DFT results

With HSE, we obtain for a thin (110)-oriented layer of Pt3Ag7 (about 9 Å thick ({111} on the underlying cubic axes)) a DOS near E_F (about ±0.2 eV) of 0.282 states/eV per atom.
With LDA, we obtain for ScCu4Al (F-43m) a DOS near E_F (about ±0.4 eV) of 0.280 states/eV per atom.
Calculations on neutral V_In (site 1 of 2) in InGa2PAs2 (P3m1) (36-atom cell) with GGA-PBEsol (remark: doubtful) yield a net spin magnetisation per cell of 0.311 μB and a max. atomic spin moment m_s of 0.041 μB.
With HSE, we obtain for a (10-10)-oriented surface of Ag3CuIn3 (P63/mmc) (14.4 Å film) (remark: doubtful: it includes the strain energy of another functional's geometry) a surface energy per unit area of 0.58 J/m2.
Calculations on Fe3Co2Pt (P-3m1) with GGA-PBEsol yield a lowest zone-center optical phonon frequency (negative if imaginary) of 126.3 1/cm.
With vdW-DF-cx, we obtain for a (100)-oriented surface of Sr2Ir2Si (C2/c) (9.6 Å film) a DOS near E_F (about ±0.2 eV) of 0.705 states/eV per atom.
With HSE06+D3, we obtain for a 2D form of InSbSe3 (Cmc21) (2 layers) an ionisation energy of 5.46 eV.
Calculations on neutral V_S (site 2 of 4) in a sheet of SnPt3S8 (36-atom cell) with HSE03+SOC yield an ionisation energy of 6.19 eV.
With r²SCAN, we obtain for Ag8Sb (I4/mmm) a volume of 18.2 Å³ per atom.
With r²SCAN, we obtain for a (11-20)-oriented surface of KMnVF6 (P312) (5.5 Å film) (remark: doubtful) a max. atomic spin moment m_s of 4.165 μB.
With MS-B86bl, we obtain for NbAuAl (P-6m2) (remark: doubtful: it includes the strain energy of another functional's geometry) an E_form of -0.35 eV/atom.
Calculations on Ge_Si in chalcopyrite MgSiAs2 (1 in 16) with HSE yield a theoretical maximum bandgap in the neighbourhood of the Fermi energy of 1.862 eV and a theoretical highest occupied to lowest unoccupied eigenvalue gap of 1.862 eV. When undoped MgSiAs2 (I-42d) is measured, the band gap is 1.83 eV.
With r²SCAN, we obtain for Pb6S2Te3Se (C2) (remark: doubtful) a m_h* (harmonic average over directions) of 0.137 m_e.
With HSE, we obtain for a (001) film of Rh4Pd (about 14 Å thick ({110} on the underlying cubic axes), with Ir for the outermost Rh) a DOS near E_F (about ±0.2 eV) of 1.018 states/eV per atom.
Calculations on Te_P in SrGaP (Pnma) (1 in 8) with r2SCAN+rVV10+SOC (remark: doubtful: it includes the strain energy of another functional's geometry) yield a substitutional energy of 0.39 eV.
With HSE, we obtain for a (001)-oriented surface of LaNiAu2 (Cmcm) (7.5 Å film) a DOS near E_F (about ±0.2 eV) of 0.469 states/eV per atom.
Calculations on a (001)-oriented surface of SnO2 (Fd-3m) (4.5 Å film) with LDA yield a theoretical minimum direct band gap of 1.336 eV. Experimentally, SnO2 (P42/mnm) has a band gap of 3.6 eV (n-type).
With PBEsol+D3(BJ), we obtain for the (010) surface of InGaAl2P2Sb2 (Cm) (8.3 Å film) an ionisation energy of 4.65 eV.
Calculations on Cu5Si (Cm) with LDA yield a DOS near E_F (about ±0.4 eV) of 0.296 states/eV per atom.
Calculations on a (001)-oriented surface of BaH4O2Br2 (C2/c) (15.2 Å film) with HSE12s yield a theoretical bandgap of 5.68 eV.
Calculations on a (010)-oriented surface of MgSiPAs (Cc) (8.3 Å film) with mTASK yield an E_vac − E_CBM of 3.76 eV.
With HSE, we obtain for Sr2SnO4 (Cmce) a cell parameter a of 5.715 Å, a length of lattice vector b of 12.47 Å, a c lattice constant of 5.816 Å, a crystal density of 5.734 g cm⁻³, an average nearest-neighbor distance of 2.152 Å and a closest atom–atom distance of 2.049 Å.
Calculations on Ta4Mo3Ir (Pmmm) with SG4 yield a DOS near E_F (about ±0.4 eV) of 0.545 states/eV per atom.
With GGA-PBEsol, we obtain for a (10-10)-oriented surface of YbZnPb (P63mc) (12.2 Å film) a work function φ of 4.31 eV.